First-principles data

compound; space group; system; method; remark; ionization energy [eV]; experiment
CdZn4Se4Te; Imm2; (010) surface, 8.2 Å film; r²SCAN; -; 5.23; -
GaAlS3; -; neutral S vacancy (next to 3 Al and 1 Ga) in a sheet, 20-atom cell; HSE06; doubtful; 6.66; -
(010)-oriented monoclinic RuBa₂O₂Se₂ surface; C2/m; 4.0 Å slab; HSE06; -; 4.26; -
monoclinic ZrSe₂I₂; C2/m; sheet, 4-layer slab; SCAN+rVV10; -; 5.98; -
(11-20)-oriented trigonal Cd₂Mg₂S₃Te surface; P3m1; 8.4 Å slab; LDA; -; 5.71; -
(100)-oriented tetragonal NbCs₂SeCl₅ surface; I4mm; 10.9 Å slab; PBEsol; -; 6.21; -
vanadium(V) oxyfluoride; -; neutral vacancy on the O sublattice (v_O) in a sheet, 40-atom supercell; PBEsol; doubtful; 6.57; -
Rb2Ni3S4; Fmmm; (110) surface, 7.5 Å film; HISS; -; 3.95; -
(11-20)-oriented hexagonal ScYCS surface; P6₃mc; 3.5 Å slab; PBEsol; -; 3.57; -
(001)-oriented orthorhombic PbSr₂ surface; Pnma; 5.0 Å slab; LDA; -; 0.96; -
MgPbSnS3; P3m1; (11-20) surface, 4.0 Å film; LDA; -; 5.29; -
(110)-oriented titania-II surface; Pbcn; 7.0 Å slab; PBEsol; -; 7.54; TiO2 (P42/mnm): ionisation energy = 8 eV ((110) face)
(010)-oriented monoclinic Zn₃Be₂SSe₄ surface; Cm; 5.7 Å slab; WC; -; 5.88; -
At2Br; C2; sheet, 3 layers; rev-vdW-DF2; -; 6.04; -
orthorhombic sodium tin bromide; Cmc2₁; sheet, 2-layer slab; TASK; -; 6.62; -
RhBr3; C2/m; sheet, 2 layers; HSE06+D3; -; 7.09; -
CuK₂O₂; -; (110) film, ~11 Å thick, indexed on the ordered crystal's axes, outermost Cu replaced by Hg; r²SCAN; -; 3.88; -
(100)-oriented orthorhombic Hg₂BeTe₃ surface; Cmc2₁; 19.6 Å slab; HISS; -; 5.60; -
BaCuCoF6; C2; (100) surface, 5.6 Å film; HISS; -; 7.79; -
Ge3Si2C; I-4m2; (100) surface, 7.4 Å film, hydrogen-capped; vdW-DF3-opt2; -; 4.22; -
orthorhombic Sn₇CdO₈; Pmm2; sheet, 1 ML; rVV10; doubtful; 5.32; -
(010)-oriented orthorhombic Ga₃NP₂ surface; Imm2; 10.9 Å slab; mBEEF; -; 5.69; -
(110)-oriented orthorhombic AgYBaSe₃ surface; Cmcm; 12.1 Å slab; r²SCAN+rVV10; -; 4.93; -
MgZn4Se4Te; Imm2; (010) surface, 8.2 Å film; HSE12; -; 6.20; -
(11-20)-oriented rhombohedral Al₂Ga₃P₃Sb₂ surface; R3m; 4.0 Å slab; r²SCAN; -; 5.63; -
(010)-oriented monoclinic HfCu₂Tl₂Se₄ surface; C2/m; 3.8 Å slab; HSE06; -; 5.83; -
(001)-oriented tetragonal ULiN₂ surface; I4₁/amd; 13.8 Å slab; r²SCAN; -; 1.97; -
(001)-oriented tetragonal AlMo₄S₈ surface; I-4m2; 9.7 Å slab; HSE06; -; 5.65; -
(100)-oriented monoclinic InSc₂Y₃N₆ surface; C2/m; 15.0 Å slab; PBEsol; -; 3.19; -
(101)-oriented α-cristobalite silicon dioxide surface; -; 8.2 Å slab; HSE06; -; 9.70; SiO2 (amorphous): ionisation energy = 9.4 eV
(11-20)-oriented hexagonal Cu₂Ca₂PAs surface; P-6m2; 6.1 Å slab; optB86b-vdW; -; 4.29; -
monoclinic ZnSn₄MgO₆; Cm; sheet, 2-layer slab; LDA; doubtful; 5.00; -